CaS2C2O6F6 (R-3): calculated and measured properties

Lattice constant c. In the lab it is 31.142 Å (synchrotron X-ray powder diffraction). Calculations give 31.11 Å with HSE06+D3 and 31.66 Å with rev-vdW-DF2.

Lattice constant a. Experiment gives 5.605 Å (synchrotron X-ray powder diffraction). Calculations give 5.242 Å with rev-vdW-DF2 and 5.444 Å with HSE06+D3.